Within r2SCAN meta-GGA, PtN2 (platinum dinitride) (Pa-3) is found to have a formation energy of 0.35 eV per atom.
KZnP (P6_3/mmc) was studied in a calculation of effective masses (r2SCAN on HSE06's structure, without spin-orbit coupling), where its mean hole mass equals 0.46 mₑ, its density-of-states mass of the electrons equals 0.19 mₑ, its electron mass in the lightest direction equals 0.17 mₑ, its electron mass in the heaviest direction equals 0.30 mₑ, its electrons' distance to the next band at their edge equals 0.79 eV and its density-of-states mass of the holes equals 1.30 mₑ.
CaSiH (P-3m1) was studied in r2SCAN+rVV10, where its density equals 2.17 g/cm³, its energy above competing phases equals 154 meV/atom, its cohesive energy equals 3.54 eV/atom and its states at Fermi level equals 0.31 per eV per atom.
Within HSE06 hybrid DFT, tetragonal yttrium(III) phosphate is found to have a computed band gap of 7.84 eV. When it is measured, the optical gap is 8.55 eV (powder, 7 K, exciton peak in VUV luminescence excitation spectrum).